DFT (PBEsol) run on VTaC2 [P4/mmm] finished: volume = 10.0 A^3/atom
PBE+D3(BJ) run on hexagonal La2O3, +1% strain applied along the [0001] axis finished: volume = 16.4 A^3/atom [measured: unstrained La2O3 (Ia-3): volume = 18.62 Å³/atom (diffraction)]
DFT (PBEsol) run on Pb2FeNbO6 [Pmm2], opposite spins on successive (100) layers finished: volume = 13.2 A^3/atom
PET-OMAD-S (machine-learned potential) run on PbCdH4 [P4/mmm], under an applied pressure of 8 GPa (remark: doubtful: it relaxed to a cell whose proportions differ from the given one's by over 8%) finished: volume = 10.7 A^3/atom
PET-OMat-S (machine-learned potential) run on In5Al3N8 [P3m1] finished: volume = 14.0 A^3/atom
rigid-ion Morse (force field) run on ordered Ge0.5Si0.5O2 [P63mc] finished: volume = 18.9 A^3/atom
DFT (PBEsol) run on SiC3 [R3m] finished: volume = 8.1 A^3/atom
DFT (PBEsol) run on CaPbP [P-6m2] finished: volume = 26.3 A^3/atom